GaV [Cmcm] by r2SCAN meta-GGA -> DOS near EF (about ±0.2 eV) 0.503 states/eV per atom, average vF 3.284 10⁵ m/s
weberite-type TaLa3O7 [Cmcm], -2% [010] uniaxial strain by GGA-PBEsol -> strain energy per atom 2.657 meV/atom, stress along the uniaxial loading direction (positive for tension) -2.930 GPa
AlBP2 [P-4m2], -0.5% isotropic strain within the (001) plane by MS2 -> strain energy per atom 0.595 meV/atom, average in-plane stress (tensile positive) -1.157 GPa
A15 PtMo3 [Pm-3n] by HISS -> volume 15 Å³/atom [measured: volume = 15.50 Å³/atom (diffraction)]
SrLiAs [P6_3/mmc] by QSGW -> computed minimum direct band gap 2.449 eV
Sr3SeTe2 [C2/m] by r2SCAN meta-GGA -> volume 35 Å³/atom
Y3AlN [Pm-3m] by GGA-PBEsol -> DOS near EF (about ±0.2 eV) 0.382 states/eV per atom, G_Hill 71.34 GPa, isotropic Young's modulus in the Voigt–Reuss–Hill (VRH) scheme 171.2 GPa, c11 199.8 GPa, c12 42.83 GPa, c44 66.94 GPa
AgRhPbS4 [Imma] by evGW0@r2SCAN -> computed energy gap 0.6 eV
VHf2N3 [Immm] by DFT-LDA (remark: doubtful: it includes the strain energy of another functional's geometry) -> E_form -1.9 eV/atom
Mg2PAt [I-42d] by LAK (remark: doubtful: it includes the strain energy of another functional's geometry) -> E_form -0.8 eV/atom
Cd2Pb4Se5Te [P-3m1], +1.5% isotropic strain within the (0001) plane by HSE06 hybrid DFT -> lowest zone-centre optic mode frequency (negative when imaginary) 17.72 cm^-1
Sr5BaSPo3Te2 [Cm] by r2SCAN meta-GGA -> hole effective mass (harmonic mean over directions) 0.388 mₑ
KSbTe2 [R-3m] by GGA-PBEsol -> G_Hill 16.34 GPa, isotropic Young's modulus in the Voigt–Reuss–Hill (VRH) scheme 41.19 GPa, c11 54.42 GPa, c12 14.22 GPa, c13 19.12 GPa
CdAt2 [R-3m], pressurized to 1 GPa by DFT-LDA -> computed minimum direct band gap 1.288 eV
ZrMnCoGe [F-43m] by GGA-PBEsol (remark: without LO-TO splitting) -> highest-frequency Γ mode without LO–TO splitting 247 cm^-1
Cu3Ti2Ca [P4/mmm] by r2SCAN meta-GGA -> magnetic moment per atom 0.3 Bohr magnetons per atom
Al2Ni4ZrY [P-6m2] by PET-OMat-S (machine-learned potential) -> c44 46.42 GPa, Poisson's ratio (Hill) 0.307, longitudinal acoustic velocity (polycrystalline average) 5.449 km/s, polycrystalline transverse sound velocity 2.877 km/s, Debye temperature derived from elastic moduli 383.9 K
GeSbSe3 [R-3], +1% [1-100] uniaxial strain by rVV10 -> volume 28 Å³/atom
AlB2-type scandium diboride [P6/mmm] by r2SCAN+SOC -> DOS near EF (about ±0.4 eV) 0.270 states/eV per atom
MgZrIrIn [F-43m] by HSE06 hybrid DFT (remark: without LO-TO splitting) -> highest-frequency Γ mode without LO–TO splitting 298 cm^-1
HfZrGe2O8 [I-4m2] by ωB97X -> computed energy gap 11.5 eV
Ti2VSiC4 [P3m1], -1.5% [11-20] uniaxial strain by r2SCAN meta-GGA (remark: without LO-TO splitting) -> highest-frequency Γ mode without LO–TO splitting 793 cm^-1
WTaSe3S [Pm], +0.75% isotropic strain within the (001) plane by HISS+SOC -> DOS near EF (about ±0.2 eV) 0.327 states/eV per atom
LiNbPtHg [F-43m] by GGA-PBEsol -> lowest zone-centre optic mode frequency (negative when imaginary) 142.0 cm^-1, Δn (ne − no) 0.000
YPd [Cmcm], -1.2% uniaxial strain along [010] by TPSS -> DOS near EF (about ±0.2 eV) 0.673 states/eV per atom, average vF 4.750 10⁵ m/s
TeO2 [C2] by r2SCANh -> computed energy gap 3.9 eV [measured: TeO2 (α, P41212): optical gap = 3.75 eV]
LiHg2GaTe4 [I-42m] by MACE-MPA-0 (machine-learned potential) -> c44 16.14 GPa, Poisson's ratio (Hill) 0.310, longitudinal acoustic velocity (polycrystalline average) 2.654 km/s, polycrystalline transverse sound velocity 1.393 km/s, Debye temperature derived from elastic moduli 143.1 K
ZrTi2N [Cmmm] by r2SCAN meta-GGA -> E_form -1.1 eV/atom
cubic double perovskite TaScBa2O6 by r2SCAN meta-GGA -> static dielectric constant κ 38
HgPbSn2Te4 [P2/m] by r2SCAN+SOC -> volume 32 Å³/atom
GaPdNb [P6_3/mmc] by HSE06 hybrid DFT -> computed energy gap 0.0 eV
Sc2GeSe [P6_3/mmc], constrained to the Sc2GeTe lattice by r2SCAN meta-GGA -> ⟨dNN⟩ 2.819 Å, mean distance d_avg of the 6 nearest atoms from the Se site 2.953 Å